[DFT (r2SCAN)] Al3Zr2, (110)-oriented film, approx. thickness: 9 Å, orientation: {210} (parent cubic basis), substitution: Zn for outermost Al: calculated bandgap energy = 0.00 eV
[SevenNet-l3i5 (machine-learned potential)] Mg2Cd2ZnS5 (Cm): mean atomic volume = 23.6 A^3/atom
[RS-DDH] K2Ti2O5 (C2/m), P substituting for O (next to 1 Ti), 1 in 20 (remark: doubtful): calculated widest gap in the density of states around EF = 2.690 eV
[BEEF-vdW] ordered W0.75Mo0.25STe, I_S (site 2 of 2) in a sheet, 1 in every 12 substituted (remark: doubtful): vacuum work function = 4.17 eV
[PET-OMAD-S (machine-learned potential)] Hf3Sc2YC3N3 (Cm): VRH shear modulus G = 153.4 GPa, Young's modulus (Voigt–Reuss–Hill average) = 367.0 GPa, highest Gamma-point phonon wavenumber of the calculated cell = 669.6 cm-1, YSc2Hf3N6–YSc2Hf3C6 mixing energy (C2/m endmembers as reference) = -94.56 meV atom⁻¹, ν_VRH = 0.196, isotropic aggregate VP = 6.752 km s⁻¹
[HSEsol] AlAg3 (C2/c), (001) slab, 7.0 Å slab (remark: doubtful): electronic density of states near the Fermi level (within about 0.2 eV) = 0.343 states/eV per atom
[hybrid DFT (HSE06)] Al2O3 (Cmc21), (100) surface, 14.6 Å film: calculated minimum vertical band gap = 3.631 eV [measured: bulk Al2O3 (α (corundum), R-3c): band gap 9.0 eV (approximate value)]
[DFT (PBEsol)] MoHf3C4 (P-1), Si_C (next to 5 Hf and 1 Mo), 1 in every 16 substituted: electronic density of states near the Fermi level (within about 0.4 eV) = 0.336 states/eV per atom
[mBEEF] MnBa2S3 (Pnma), neutral H_i, 48-atom supercell, referenced to the pure elements (remark: not the ground state; doubtful: it includes the strain energy of another functional's geometry): energy of formation = 1.89 eV
[hybrid DFT (HSE06)] Ti2NbHfO8 (C222), neutral V_O (next to 1 Hf and 2 Ti), 36 atoms per supercell: electronic density of states near the Fermi level (within about 0.4 eV) = 0.115 states/eV per atom, spin polarisation of the electronic states near the Fermi level = 73.38 %, M_tot per cell = 2.999 Bohr magnetons, highest spin moment of any atom = 0.565 Bohr magnetons
[DFT (LDA)] TaSiC2 (P-4m2), Zr_Ta, 1 in every 8 substituted: electronic density of states near the Fermi level (within about 0.4 eV) = 0.276 states/eV per atom
[DFT (r2SCAN)] Co2CaAs2 (I4/mmm): a = 4.009 Å, lattice parameter c = 10.10 Å [measured: c = 10.273 Å (ThCr2Si2-type collapsed tetragonal, x-ray diffraction)]
[hybrid DFT (HSE06)] Ga7N3As4 (R3), neutral V_Ga (site 1 of 3), 42 atoms per supercell: calculated widest gap in the density of states around EF = 0.299 eV, calculated energy of the lowest unoccupied state relative to the highest occupied state = 0.000 eV
[r2SCAN+rVV10] Al2CoIr2MnTi2 (P-4m2), Fe_Mn, 1 in every 4 substituted (remark: doubtful): electronic density of states near the Fermi level (within about 0.4 eV) = 0.379 states/eV per atom, spin polarisation of the electronic states near the Fermi level = 12.81 %, M_tot per cell = 8.142 Bohr magnetons, highest spin moment of any atom = 2.780 Bohr magnetons
[DFT (PBEsol)] Ni5Sc4Sr (P4/mmm): electronic density of states near the Fermi level (within about 0.2 eV) = 0.630 states/eV per atom
[DFT (r2SCAN)] Au4Cu4Ge (I4/mmm), Ga substituting for Au, 1 in 12: electronic density of states near the Fermi level (within about 0.4 eV) = 0.302 states/eV per atom
[r2SCAN+D3(BJ)] AgHS (Aem2), isolated sheet, 1L nanosheet: calculated bandgap energy = 2.24 eV
[r2SCAN+rVV10] FeAlGe (P42/mmc), Co substituting for Fe, 1 in 8: substitutional energy = -0.56 eV
[DFT (PBEsol)] AgSrP (P63/mmc), (11-20) slab, 6.5 Å slab: CBM depth below vacuum = 3.93 eV
[hybrid DFT (HSE06)] Al4RhIr (C2/m), (010) slab, 3.6 Å slab: calculated bandgap energy = 0.00 eV
[hybrid DFT (HSE06)] Ca2IrPd3Sn4 (P-4m2): electronic density of states near the Fermi level (within about 0.4 eV) = 0.361 states/eV per atom
[hybrid DFT (HSE06)] ZnIr3V2 (P4/mmm), neutral v_V, 24-atom supercell, referenced to the pure elements (remark: doubtful: it includes the strain energy of another functional's geometry): energy of formation = 2.34 eV
[DFT (r2SCAN)] Al6NbTi (C2/m): a = 9.398 Å, b lattice parameter = 3.822 Å, lattice parameter c = 7.649 Å
[DFT (r2SCAN)] Ag3TeSe4 (Pmn21), (010) surface, 14.5 Å film: electronic density of states near the Fermi level (within about 0.2 eV) = 0.534 states/eV per atom